First-principles data

| crystal | space group | case | theory | computed band gap E$_g$ [eV] | experiment |
|---|---|---|---|---|---|
| MoO$_3$-II | P2$_1$/m, monoclinic | +1.5% axial strain along [001] at fixed cross-section | HISS+SOC | 3.90 | unstrained MoO3 (orthorhombic layered, Pnma): band gap 3.0 eV |
| In3Ir2Ag | P4/mmm | on the lattice of Cd3Ir2Ag | AM05 | 0.00 | - |
| GaScCu$_2$S$_4$ | I$\bar{4}$, tetragonal | - | r2SCAN meta-GGA | 1.52 | - |
| Cd$_5$Pt | Cmmm, orthorhombic | - | HSE06 hybrid DFT | 0.00 | - |